Simulation summary

Ti2PtAl3 (P6_3/mmc), +3% biaxial strain in the (0001) plane
functional: PBEsol+SOC
remark: doubtful
net magnetic moment: 0.20 μB/atom

C4HN5 (P2_1/c), +1.6% biaxial strain in the (010) plane
functional: DD-r2SCANH
computed smallest direct gap: 7.003 eV

NpAl3 (Pm-3m)
functional: PBEsol
formation energy: -0.06 eV/atom

MnV2O2F8 (C2/m), at 1 GPa
functional: r2SCANh
net magnetic moment: 0.38 μB/atom

FeB (Pnma), spins parallel
functional: PBEsol+SOC
computed band gap: 0.00 eV
lab value: FeB (Pnma): band gap = 0 eV (a metal, no gap)

SrCaMgPAs (Cmc2_1), +3.6% biaxial strain in the (100) plane
functional: HSE06
lattice constant a: 4.233 Å
lattice constant b: 17.22 Å
lattice constant c: 7.516 Å
density: 3.127 g/cm³
mean distance to the nearest neighbour: 2.791 Å
shortest distance from Mg to its first shell of neighbours: 2.559 Å

InAl2GaAs2P2 (Cm)
functional: r2SCAN
median energy of the optical transitions: 4.682 eV

LiAgGa2Se4 (I-4)
functional: r2SCAN
computed smallest direct gap: 1.782 eV
lab value: Li0.5Ag0.5GaSe2 (alloy, I-42d): band gap = 2.2 eV